[PBEsol] FeP2 in Pnnm, on the lattice of RuP2: average nearest-neighbour interatomic distance = 2.327 Å, mean distance d_avg of the 6 nearest atoms from the Fe site = 2.331 Å
[r2SCAN+SOC] Al2RuTa in I-4m2: near-Fermi-level density of states (DOS, window half-width ≈ 0.2 eV) = 0.424 states/eV per atom, ⟨v_F⟩ = 4.656 10⁵ m/s
[PBEsol] AgAuPd2Sn2 in P-3m1: intrinsic resistivity at 300 K = 23 μΩ-cm
[PBEsol] CaCSe3 in R-3c: volume = 26 A^3/atom
[PBE] C3Si2Ta in P3m1: near-Fermi-level density of states (DOS, window half-width ≈ 0.2 eV) = 0.391 states/eV per atom
[PBEsol] tetragonal calcium disilicide: density ρ = 2.666 g/cm^3, average nearest-neighbour interatomic distance = 2.547 Å, unit-cell parameter a = 4.219 Å, lattice parameter c = 13.47 Å, mean distance d_avg of the 12 nearest atoms from the Ca site = 3.152 Å [observed: density = 2.58 g/cm³ (α-ThSi2 type, high-pressure high-temperature synthesised form, X-ray diffraction), a = 4.283, c = 13.52 Å]
[PBEsol] Cu3Au-type Pt3Sn, under biaxial strain of +1% in the (001) plane: near-Fermi-level density of states (DOS, window half-width ≈ 0.2 eV) = 0.289 states/eV per atom, ⟨v_F⟩ = 3.238 10⁵ m/s, direction-averaged Drude plasma frequency = 2.306 eV, intraband plasma frequency ω_p (E ∥ ab) = 2.201 eV, Drude ħω_p (c-axis component) = 2.502 eV, ρ_0λ averaged over transport directions = 33.14 10⁻¹⁶ Ω m²
[PBE0@PBE] GaAs (gallium(III) arsenide): theoretical E_g = 1.9 eV [observed: band gap = 1.42 eV (300 K)]
[PET-OMAD-S (machine-learned potential)] HfNi4Sn4Zr3 in P-43m: incompressibility = 126 GPa
[PET-OMAD-S (machine-learned potential)] fluorite cadmium(II) fluoride: Voigt–Reuss–Hill shear modulus = 28.43 GPa, Young's modulus (Voigt–Reuss–Hill average) = 78.27 GPa, elastic constant C11 = 175.2 GPa, elastic constant C12 = 71.22 GPa, elastic constant C44 = 18.52 GPa, Poisson's ratio (Voigt–Reuss–Hill average) = 0.377 [observed: shear modulus = 33 GPa, C11 = 182.7 GPa, C12 = 66.74 GPa, C44 = 21.8 GPa, Poisson's ratio = 0.36 (fluorite, 295 K, Hill average of single-crystal constants, ultrasonic pulse)]
[PBEsol] CdO4Zn3 in Cm (remark: without LO-TO splitting): highest Γ-point phonon frequency = 530 cm⁻¹
[GLLB-SC] Sr2ZnN2 in I4/mmm: theoretical E_g = 2.3 eV
[PBEsol] anti-CdCl2-type caesium oxide, at 4.5 GPa: unit-cell parameter a = 3.900 Å, lattice parameter c = 18.32 Å, density ρ = 5.820 g/cm^3, average nearest-neighbour interatomic distance = 2.723 Å, shortest Cs nearest-neighbour distance = 2.723 Å, longest Cs–neighbour distance in the first coordination sphere = 2.723 Å [observed: Cs2O (R-3m) at ambient pressure: density = 4.68 g/cm³; Cs2O (anti-CdCl2 type, R-3m) at ambient pressure: a = 4.256, c = 18.99 Å (single crystal, single-crystal X-ray diffraction)]
[SCAN] cubic perovskite KTO, under biaxial strain of -3.6% in the (001) plane: electron effective mass = 0.40 mₑ [observed: unstrained KTaO3 (perovskite, Pm-3m): electron mass = 0.8 m_e (density-of-states, Seebeck coefficient)]
[SevenNet-l3i5 (machine-learned potential)] VSe (vanadium monoselenide) in P6_3/mmc (remark: not the ground state): lowest zone-centre optic mode frequency (negative when imaginary) = -122.2 cm⁻¹
[PET-OMAD-S (machine-learned potential)] PbS (lead(II) sulfide) in Fm-3m, at the lattice parameters of PbSe: incompressibility = 37 GPa [observed: unstrained PbS (alpha, rock salt (B1), Fm-3m): bulk modulus = 51 GPa (angle-dispersive powder XRD in DAC)]
[r2SCAN+D4] Ba3K in Fm-3m: near-Fermi-level density of states (DOS, window half-width ≈ 0.4 eV) = 1.520 states/eV per atom
[HSE06] BaS3 (barium trisulfide) in P-42_1m: theoretical minimum direct band gap = 2.419 eV [observed: BaS3 (P-421m): optical gap = 2.6 eV (give or take 0.1, at room temperature, from a Tauc plot of transmittance, on a polycrystalline film)]
[PBEsol] Ta2MoN3 in P-62m: basal-plane resistivity scaling figure of merit (ρ_0λ) = 13.52 10⁻¹⁶ Ω m², c-axis resistivity scaling figure of merit (ρ_0λ) = 6.877 10⁻¹⁶ Ω m², Poisson's ratio (Voigt–Reuss–Hill average) = 0.312, polycrystalline P-wave velocity = 6.460 km s⁻¹, polycrystalline transverse sound velocity = 3.374 km s⁻¹, θ_D^el = 505.1 K
[MACE-MPA-0 (machine-learned potential)] antiperovskite InLa3N: formation energy from the elements = -0.9 eV/atom
[PBEsol] A15 IrV3: intrinsic resistivity at 300 K = 24 μΩ-cm
[PBEsol] rocksalt potassium bromide in Fm-3m: hole effective mass (harmonic mean over directions) = 1.245 mₑ, Voigt–Reuss–Hill shear modulus = 8.30 GPa, Young's modulus (Voigt–Reuss–Hill average) = 21.23 GPa, elastic constant C11 = 38.49 GPa, elastic constant C12 = 4.77 GPa, elastic constant C44 = 4.94 GPa [observed: shear modulus = 7.85 GPa, Young's modulus = 26.9 GPa (cubic, single crystal), C11 = 35 GPa (NaCl type, single crystal), C12 = 5.8 GPa (NaCl type, single crystal, 298 K, adiabatic), C44 = 5.07 GPa (NaCl structure, single crystal, 298 K, adiabatic, ultrasonic)]
[PBE+D3(BJ)] BaSi (barium monosilicide) in Cmcm (remark: doubtful): ⟨v_F⟩ = 2.797 10⁵ m/s
[LDA] NbC in P-6m2: incompressibility = 299 GPa [observed: NbC (Fm-3m): bulk modulus = 300 GPa (ultrasonic)]